C7H7IO4 [P-1]; r2SCAN+D4 (remark: doubtful); electron effective mass: 8.95 electron masses
YScAu2Pb2 [P3m1]; HSE06 (remark: doubtful: the average over energy may be far from the value at the Fermi level itself, and can even change the other way); density of states within about 0.2 eV of the Fermi level: 0.156 states/eV per atom
ruthenia (RuO2) [P42/mnm], (001) biaxial strain, ε = -2%; PBEsol; volume: 10.0 Å³ per atom; vs experiment: unstrained RuO2 (P42/mnm): volume 10.46 Å³/atom (diffraction)
ZnRhSi2 [P4/nmm], [010] axis strained uniaxially by +1.5%; mBEEF; theoretical band gap: 0.00 eV
Sr2SiTeSe3 [P21/m]; PBEsol; volume: 28.3 Å³ per atom
RbTaP2O8 [C2/m], [001] axis strained uniaxially by +1.5%; PBEsol (remark: doubtful); electron effective mass: 1.20 electron masses
ferberite (FeWO4) [P2/c], +1.5% biaxial strain in the (001) plane; PBEsol; density of states within about 0.4 eV of the Fermi level: 0.473 states/eV per atom; spin polarisation near the Fermi level: -99.83 %; largest spin moment on one atom: 3.550 μB; energy relative to the unstrained cell: 3.514 meV/atom; mean in-plane stress, positive in tension: 3.830 GPa; vs experiment: unstrained FeWO4 (P2/c): ordered moment 4.75 μB (for Fe, 30 K, neutron powder diffraction)
Sr3Ga3Ge2TaO14 [P321], (0001) biaxial strain, ε = +1%; DD-r2SCANH; theoretical smallest direct gap: 6.993 eV
ordered Mg0.5Zn0.5O [P3m1]; rigid-ion Morse (force field); energy relative to the C2/m structure: 95.37 meV/atom
ordered Cd0.375Zn0.625S0.75Te0.25 [P3m1], (0001) biaxial strain, ε = +1.6%; r2SCAN; volume: 24.4 Å³ per atom
ordered MoTe1.75Se0.25 [Cm], (100) biaxial strain, ε = -1.2%; r2SCAN (remark: doubtful); hole mass (harmonic mean over directions): 0.811 m_e
LaSc6GaN8 [C2/m]; PET-OMAD-S (machine-learned potential); bulk modulus: 181 GPa
Rh2AuGe [Fm-3m]; PBEsol+SOC (remark: doubtful: the cell is unstable against strain in DFT); elastic constant C11: 254.4 GPa; elastic constant C12: 199.1 GPa; elastic constant C44: -29.43 GPa
M-type lutetium orthotantalate, (001) biaxial strain, ε = +1%; HSEsol; theoretical band gap: 5.63 eV
ZnGaAsS [R3m], (0001) biaxial strain, ε = +1.6%; HSE06; theoretical smallest direct gap: 1.772 eV; energy relative to the unstrained cell: 5.399 meV/atom; mean in-plane stress, positive in tension: 2.440 GPa
CdBe3S3Se [Amm2]; PET-MAD-S 1.6 (machine-learned potential) (remark: without LO-TO splitting); highest zone-center phonon: 580 cm⁻¹
NaAgGaAlO4 [I-4], I-4 order with 33% unlike pairs; PBEsol; energy relative to the I-4 order with 100% unlike pairs: -2.429 meV/atom
Ge9Sn [I-4], +1.6% biaxial strain in the (001) plane, other dimensions held; r2SCAN; mean distance to the nearest neighbour: 2.503 Å; shortest distance from Ge to its first shell of neighbours: 2.485 Å; longest distance from Ge to its first shell of neighbours: 2.649 Å
TlZnSbBr6 [P312]; PBEsol; hole mass (harmonic mean over directions): 2.481 m_e; shear modulus (Hill average): 6.18 GPa; Young's modulus (Hill average): 16.61 GPa; elastic constant C11: 34.09 GPa; elastic constant C12: 20.02 GPa
O′3-type Na3SbCo2O6, ↑↑ spin arrangement; AM05; magnetic moment: 0.50 μB per atom
La2PdSb2 [P63/mmc], at 1.5 GPa; WC; theoretical band gap: 0.00 eV
AgCuHgSnTe4 [I-4], +1.5% uniaxial strain along [100]; r2SCAN; lattice constant c: 12.42 Å; density: 6.467 g/cm³; mean distance to the nearest neighbour: 2.665 Å; shortest distance from Hg to its first shell of neighbours: 2.871 Å; longest distance from Hg to its first shell of neighbours: 2.872 Å; mean transverse strain: -0.594 %
NpPd3 [Pm-3m]; HSE06; theoretical band gap: 0.00 eV
Rb4HfS4 [I-42m], at 2 GPa; PBEsol; theoretical band gap: 2.59 eV